First-principles data

## K2PO3F (space group Pnma, #62)
r²SCAN results
volume: 16.1 Å³/atom
lab value: volume = 16.29 Å³/atom (diffraction)

## ordered CdS0.25Se0.75 (space group Pmm2, #25)
r²SCAN results
volume: 28.0 Å³/atom

## Ta3Ti (space group Cmmm)
PBE results
volume: 18.0 Å³/atom

## Ga2AlBN2As2 (space group Pm, #6)
PET-OMat-S (machine-learned potential) results
volume: 15.1 Å³/atom

## ordered Zr0.75Ti0.25Li (space group I4mm, #107)
PBEsol results
volume: 20.2 Å³/atom

## PdPtGe (space group Pm, #6)
PET-OMat-S (machine-learned potential) results
volume: 15.7 Å³/atom

## h-TiAl2
PET-OMAD-S (machine-learned potential) results
volume: 15.6 Å³/atom
lab value: volume = 16.09 Å³/atom (diffraction)

## Nb3MoCo8 (space group P-4m2, #115)
MACE-MPA-0 (machine-learned potential) results
volume: 12.6 Å³/atom